Mg2Cd2STe3 (Pmm2) was studied in HSE06 (remark: without LO-TO splitting), where its highest zone-center phonon frequency equals 324 cm-1.
Within r2SCAN, cubic Cs3As (Fm-3m, no. 225) (remark: without LO-TO splitting) is found to have a highest zone-center phonon frequency of 80 cm-1.
Within PET-OMat-S (machine-learned potential), tetragonal BaCu2O2 (I4_1/amd, no. 141) (sheared by +1.5% between the [100] and [001] axes) (remark: without LO-TO splitting) is found to have a highest zone-center phonon frequency of 594 cm-1.
K2NiF4-type Ca2SiO4 (I4/mmm) (-1% biaxial strain in the (100) plane) was studied in rigid-ion Morse (force field) (remark: without LO-TO splitting), where its highest zone-center phonon frequency equals 849 cm-1.
orthorhombic TaW3Mo4 (Pmmm, no. 47) (+1.5% (100) biaxial strain) was studied in HSE06 (remark: without LO-TO splitting), where its highest zone-center phonon frequency equals 258 cm-1.
Within PBEsol, monoclinic Ba2Cu2STeSe (Cm, no. 8) (+2% (001) biaxial strain) (remark: without LO-TO splitting) is found to have a highest zone-center phonon frequency of 261 cm-1.
Within PBEsol, cubic ZrAgIn (F-43m, no. 216) (remark: without LO-TO splitting) is found to have a highest zone-center phonon frequency of 190 cm-1.
Within PET-OMat-S (machine-learned potential), Na2Ag2ThS4 (C2/m) (remark: without LO-TO splitting) is found to have a highest zone-center phonon frequency of 279 cm-1.
Pb4Hg2Se2TeS3 (C2) was studied in SevenNet-0 (machine-learned potential) (remark: doubtful: it relaxed to a cell whose proportions differ from the given one's by over 8%; without LO-TO splitting), where its highest zone-center phonon frequency equals 240 cm-1.
orthorhombic TaMo5 (Cmmm, no. 65) was studied in r2SCAN (remark: without LO-TO splitting), where its highest zone-center phonon frequency equals 260 cm-1.
Within MACE-MPA-0 (machine-learned potential), monoclinic MgPbCdSnTe4 (P2/m, no. 10) (remark: without LO-TO splitting) is found to have a highest zone-center phonon frequency of 163 cm-1.
Within PBEsol, cubic K2NaAs (F-43m, no. 216) (remark: without LO-TO splitting) is found to have a highest zone-center phonon frequency of 143 cm-1.
rhombohedral Mg3Al2O6 (R3m, no. 160) was studied in r2SCAN (remark: without LO-TO splitting), where its highest zone-center phonon frequency equals 764 cm-1.
2H-MoTe2 (P63/mmc) (-1% uniaxial strain along [0001]) was studied in rVV10 (remark: without LO-TO splitting), where its highest zone-center phonon frequency equals 274 cm-1. Experimentally, unstrained MoTe2 (P63/mmc) has a highest zone-centre phonon of 290 cm⁻¹ (micro-Raman).
Within PET-MAD-S 1.6 (machine-learned potential), rhombohedral RaSrSe2 (R-3m, no. 166) (remark: without LO-TO splitting) is found to have a highest zone-center phonon frequency of 149 cm-1.
Within PBEsol, Ag2Al2SSe3 (C2) (remark: without LO-TO splitting) is found to have a highest zone-center phonon frequency of 411 cm-1.
orthorhombic W3V (Cmcm, no. 63) was studied in MACE-MPA-0 (machine-learned potential) (remark: without LO-TO splitting), where its highest zone-center phonon frequency equals 288 cm-1.
Within r2SCAN, orthorhombic IrPTe (Pca2_1, no. 29) (remark: without LO-TO splitting) is found to have a highest zone-center phonon frequency of 397 cm-1.
MoCu4Al3 (P4/mmm) (on the lattice of MoRu4Al3) was studied in PBEsol (remark: without LO-TO splitting), where its highest zone-center phonon frequency equals 311 cm-1.
Rb2Mg2SbBi (P4mm) was studied in PET-OMat-S (machine-learned potential) (remark: without LO-TO splitting), where its highest zone-center phonon frequency equals 239 cm-1.
tetragonal BaAg3Si (I4mm, no. 107) was studied in r2SCAN (remark: without LO-TO splitting), where its highest zone-center phonon frequency equals 264 cm-1.
Within SevenNet-l3i5 (machine-learned potential), trigonal HfNbSnC (P-3m1, no. 164) (remark: without LO-TO splitting) is found to have a highest zone-center phonon frequency of 512 cm-1.
rhombohedral V5Si (R-3m, no. 166) (keeping the Ti5Si lattice) was studied in HISS (remark: doubtful: a control may not isolate what it is meant to, or may not be quite as described; without LO-TO splitting), where its highest zone-center phonon frequency equals 366 cm-1.
tetragonal LiCuInAlTe4 (I-4, no. 82) (uniaxially strained by +2% along [110]) was studied in PBEsol (remark: without LO-TO splitting), where its highest zone-center phonon frequency equals 359 cm-1.
Within HSE06, hexagonal Zr5Zn (P-62m, no. 189) (remark: without LO-TO splitting) is found to have a highest zone-center phonon frequency of 210 cm-1.
cubic HfMnPdRh (F-43m, no. 216) was studied in HSE06 (remark: without LO-TO splitting), where its highest zone-center phonon frequency equals 199 cm-1.
Within PET-MAD-S 1.6 (machine-learned potential), monoclinic Sr4S3O (C2/m, no. 12) (remark: without LO-TO splitting) is found to have a highest zone-center phonon frequency of 317 cm-1.
hexagonal Y2O3 (P-3m1, no. 164) was studied in PBEsol (remark: without LO-TO splitting), where its highest zone-center phonon frequency equals 505 cm-1. Measurements on Y2O3 (Ia-3) find a highest zone-centre phonon of 592 cm⁻¹ (powder, Raman).
Within r2SCAN, Ca2ZnNSb (P4/mmm) (remark: without LO-TO splitting) is found to have a highest zone-center phonon frequency of 496 cm-1.
monoclinic NaIn2GaBr4 (P2/m, no. 10) was studied in r2SCAN (remark: without LO-TO splitting), where its highest zone-center phonon frequency equals 135 cm-1.
Within PBEsol, cubic Ba2ZnTeO6 (Fm-3m, no. 225) (remark: without LO-TO splitting) is found to have a highest zone-center phonon frequency of 686 cm-1.
cubic VMo2Mn (F-43m, no. 216) was studied in vdW-DF3-opt2 (remark: without LO-TO splitting), where its highest zone-center phonon frequency equals 254 cm-1.